Simulation summary

Sr2NiCuN (strontium nickel copper nitride) (P4/mmm)
functional: r2SCAN meta-GGA
site moments (Ni): 0.36 μB
site moments (N): 0.13 μB

intermetallic CoNi3 (Pmmm)
functional: r2SCAN meta-GGA
site moments (Co): 2.02 μB
experiment: CoNi3 (alloy, Fm-3m): ordered moment = 1.9 μB (for Co, neutron diffuse scattering)

intermetallic CaHf2Ni9 (R-3m)
functional: r2SCAN meta-GGA
site moments (Hf): -0.06 μB

V6Ge2P (P-62m)
functional: r2SCAN meta-GGA
site moments (Ge): 0.05 μB

LiNpSb2O8 (Cmmm)
functional: r2SCAN meta-GGA
site moments (Np): 1.78 μB

Zr5Zn2Bi (I4/mcm)
functional: r2SCAN meta-GGA
site moments (Bi): -0.05 μB

antiperovskite Mn3InN (Pm-3m)
functional: r2SCAN meta-GGA
site moments (In): -0.07 μB

Sr2RuNbO6 (strontium ruthenium niobium oxide) (P4/mmm)
functional: r2SCAN meta-GGA
site moments (Ru): 0.70 μB